{"compound": "PbSrBa2Te4", "space_group": "P2/m, monoclinic", "method": "SCAN", "harmonic average of the effective mass of holes over crystal directions [m_0]": 0.637}
{"compound": "C8H8Br4", "space_group": "P2_1/c, monoclinic", "system": "at 1.5 GPa", "method": "rVV10", "harmonic average of the effective mass of holes over crystal directions [m_0]": 1.321}
{"compound": "Tl4SrBaTe4", "space_group": "P2/m, monoclinic", "method": "LDA", "harmonic average of the effective mass of holes over crystal directions [m_0]": 0.298}
{"compound": "Zn2TlKAs2", "space_group": "P-3m1, trigonal", "system": "on the lattice of KTlZn2P2", "method": "PBEsol", "remark": "doubtful: the gap is so narrow that the bands may be inverted", "harmonic average of the effective mass of holes over crystal directions [m_0]": 0.131}
{"compound": "CH7N7O4", "space_group": "Pc, monoclinic", "system": "at 2 GPa", "method": "rVV10", "remark": "doubtful", "harmonic average of the effective mass of holes over crystal directions [m_0]": 4.600}
{"compound": "InAg2LiCl6", "space_group": "R3, rhombohedral", "system": "on the lattice of LiAg2BiCl6", "method": "WC", "remark": "doubtful", "harmonic average of the effective mass of holes over crystal directions [m_0]": 2.607}
{"compound": "wurtzite MgTe", "space_group": "P63mc", "system": "-3% uniaxial strain along [11-20]", "method": "PBEsol", "harmonic average of the effective mass of holes over crystal directions [m_0]": 0.482, "elastic strain energy [meV per atom]": 3.193, "applied uniaxial stress (σ > 0 for tension) [GPa]": -1.025}
{"compound": "NOBrF4", "space_group": "I4cm, tetragonal", "system": "at 1 GPa", "method": "PBEsol+D3(BJ)", "remark": "doubtful", "harmonic average of the effective mass of holes over crystal directions [m_0]": 5.210}
{"compound": "spinel CdIn2S4", "observed": "hole mass = 0.3 m_e", "method": "revTPSS", "harmonic average of the effective mass of holes over crystal directions [m_0]": 0.941}
{"compound": "Sn2LaCsO6", "space_group": "P4/mmm, tetragonal", "method": "PBEsol", "remark": "doubtful", "harmonic average of the effective mass of holes over crystal directions [m_0]": 2.037}
{"compound": "ordered Ga0.5Al0.5N", "space_group": "Cm, monoclinic", "system": "+0.75% biaxial strain in the (100) plane", "method": "GLLB-SC", "harmonic average of the effective mass of holes over crystal directions [m_0]": 0.604}
{"compound": "ZnN6", "space_group": "C2, monoclinic", "method": "r²SCAN", "harmonic average of the effective mass of holes over crystal directions [m_0]": 1.699}
{"compound": "Mo2WS6", "system": "isolated sheet, +3% biaxial strain in its plane", "method": "r²SCAN", "harmonic average of the effective mass of holes over crystal directions [m_0]": 1.831, "elastic strain energy [meV per atom]": 28.07, "mean in-plane 2D stress (positive = tensile) [N/m]": 4.832}
{"compound": "C10H8Br2Cl2N2Pt", "space_group": "P-1, triclinic", "method": "rev-vdW-DF2", "remark": "doubtful", "harmonic average of the effective mass of holes over crystal directions [m_0]": 2.951}
{"compound": "NbY3O7", "space_group": "Cmcm, orthorhombic", "observed": "NbY3O7 (Fm-3m): Young's modulus = 236 GPa", "method": "PBEsol", "harmonic average of the effective mass of holes over crystal directions [m_0]": 2.030, "VRH shear modulus G [GPa]": 87.49, "Hill-averaged Young's modulus [GPa]": 219.6, "Voigt-Reuss-Hill Poisson ratio ν_VRH": 0.255, "polycrystalline longitudinal elastic wave velocity vl [km s⁻¹]": 6.918}
{"compound": "CsMnBr3", "space_group": "P63/mmc", "system": "+1% biaxial strain in the (0001) plane", "method": "PBEsol", "remark": "not the ground state; doubtful", "harmonic average of the effective mass of holes over crystal directions [m_0]": 1.137}
{"compound": "carbon disulphide", "space_group": "P4_2/mnm, tetragonal", "method": "HSE06+D3", "remark": "doubtful", "harmonic average of the effective mass of holes over crystal directions [m_0]": 1.109}
{"compound": "ilmenite nickel(II) titanate", "system": "at 4 GPa", "observed": "NiTiO3 (R-3) at ambient pressure: ordered moment = 2.25 μB (powder, for Ni, neutron diffraction)", "method": "PBEsol", "harmonic average of the effective mass of holes over crystal directions [m_0]": 1.579, "maximum spin magnetic moment on a single atom [Bohr magnetons]": 1.475}
{"compound": "C6H5BrN2", "space_group": "P-1, triclinic", "system": "at 4 GPa", "method": "r2SCAN+D3(BJ)", "remark": "doubtful", "harmonic average of the effective mass of holes over crystal directions [m_0]": 5.751}
{"compound": "GeBi4STe6", "space_group": "P-3m1, trigonal", "method": "v2-sregTM", "harmonic average of the effective mass of holes over crystal directions [m_0]": 0.218}
{"compound": "CoSb2-type iridium pernitride", "system": "+1% uniaxial strain along [010], other dimensions held", "method": "MS1", "harmonic average of the effective mass of holes over crystal directions [m_0]": 0.392}
{"compound": "C2H6N10O2", "space_group": "P-1, triclinic", "system": "at 4.5 GPa", "method": "rVV10", "remark": "doubtful: two programs disagree under rVV10", "harmonic average of the effective mass of holes over crystal directions [m_0]": 2.451}
{"compound": "MgB2GeO6", "space_group": "R-3, rhombohedral", "method": "TM", "harmonic average of the effective mass of holes over crystal directions [m_0]": 1.399}
{"compound": "Cu2SrO2", "space_group": "I4_1/amd, tetragonal", "system": "-1% biaxial strain in the (001) plane", "method": "PBEsol", "harmonic average of the effective mass of holes over crystal directions [m_0]": 0.664, "elastic strain energy [meV per atom]": 1.088, "mean in-plane normal stress in the tension-positive convention [GPa]": -1.038}
{"compound": "MnSeSN3Cl2", "space_group": "P-1", "method": "r2SCAN+rVV10", "harmonic average of the effective mass of holes over crystal directions [m_0]": 1.678, "maximum spin magnetic moment on a single atom [Bohr magnetons]": 2.522}
{"compound": "MgSn3O4", "space_group": "P4mm", "system": "at 2 GPa", "method": "revTPSS", "harmonic average of the effective mass of holes over crystal directions [m_0]": 0.959}
{"compound": "Y4SiO8", "space_group": "C2/m", "system": "at 3 GPa", "method": "PBEsol", "remark": "doubtful: two programs disagree under PBEsol", "harmonic average of the effective mass of holes over crystal directions [m_0]": 3.624}
{"compound": "33R-silicon carbide", "space_group": "R3m, rhombohedral", "system": "-2.4% biaxial strain in the (10-10) plane", "observed": "SiC (6H, P63mc): hole mass = 1 m_e (p-type, Hall measurements)", "method": "r²SCAN", "harmonic average of the effective mass of holes over crystal directions [m_0]": 0.579, "elastic strain energy [meV per atom]": 22.50, "mean in-plane normal stress in the tension-positive convention [GPa]": -15.00}
{"compound": "tungsten disulphide", "space_group": "P-6m2, hexagonal", "system": "at 1.5 GPa", "observed": "WS2 (single-layer 2H, P63/mmc): hole mass = 0.45 m_e (monolayer, doped, 85 K, ARPES)", "method": "rev-vdW-DF2", "harmonic average of the effective mass of holes over crystal directions [m_0]": 0.851}
{"compound": "magnesium orthogermanate", "space_group": "Cmc2_1, orthorhombic", "system": "on the lattice of Mg2SiO4", "method": "r²SCAN", "remark": "doubtful", "harmonic average of the effective mass of holes over crystal directions [m_0]": 1.369}
{"compound": "Al3InP3Sb", "space_group": "Pmm2, orthorhombic", "system": "+2% uniaxial strain along [001], other dimensions held", "method": "r²SCAN", "remark": "doubtful", "harmonic average of the effective mass of holes over crystal directions [m_0]": 0.281}
{"compound": "Ag4Cl2IBr", "space_group": "I-4, tetragonal", "method": "LDA", "harmonic average of the effective mass of holes over crystal directions [m_0]": 0.549}